[PBEsol] LuFe2 in #227: total magnetic moment per atom = 0.9 μ_B/atom; vs expt.: saturation moment per atom 1 μB (upper end of the range 2.85-3.00 quoted from two earlier measurements)
[OFR2] L12 Fe3Pt in Pm-3m, +1% biaxial strain in the (111) plane: total magnetic moment per atom = 2.2 μ_B/atom; vs expt.: unstrained Fe3Pt (Cu3Au type, Pm-3m): saturation moment per atom 2.24 μB (0 K, ordered state)
[HSE06] BaIrPtO6 in #149, biaxially strained by +0.5% in the (0001) plane: total magnetic moment per atom = 0.3 μ_B/atom
[r²SCAN] Mn2Rh3Ge in #164, 6 GPa: total magnetic moment per atom = 1.5 μ_B/atom
[LDA (VWN)] Mn3FeAl4 in P4/mmm: total magnetic moment per atom = 0.7 μ_B/atom
[r²SCAN] Fe4ZnGa in #12, parallel magnetic moments: total magnetic moment per atom = 1.6 μ_B/atom
[r²SCAN] ScTi4Tl5 in #123: total magnetic moment per atom = 0.0 μ_B/atom
[HSE06] BiVCl6 in #148, +2% uniaxial deformation along [0001], cell otherwise fixed: total magnetic moment per atom = 0.2 μ_B/atom
[PBEsol] TiMoCo3Pt3 in P-4m2, -2.25% biaxial strain in the (001) plane, other dimensions held: total magnetic moment per atom = 0.3 μ_B/atom
[AM05] FePd4Ni4 in I4/mmm, +3% biaxial strain in the (110) plane: total magnetic moment per atom = 0.8 μ_B/atom
[HSE06] Ba2CoZnO2S2 in #156, lattice parameters set to Sr2CoZnO2S2 values: total magnetic moment per atom = 0.4 μ_B/atom
[r²SCAN] VPtSSe3 in #156, lattice parameters set to TaPtSSe3 values: total magnetic moment per atom = 0.2 μ_B/atom
[LDA] L10 CoPt in P4/mmm: total magnetic moment per atom = 1.0 μ_B/atom; vs expt.: net moment 1.2 μB/atom
[PBEsol] defect chalcopyrite cobalt thiogallate, 120° spiral spin structure: total magnetic moment per atom = 0.0 μ_B/atom
[PBEsol] Mn4TaNbO9 in P3c1: total magnetic moment per atom = 1.3 μ_B/atom
[LAK] CoAu7Si2 in #139: total magnetic moment per atom = 0.2 μ_B/atom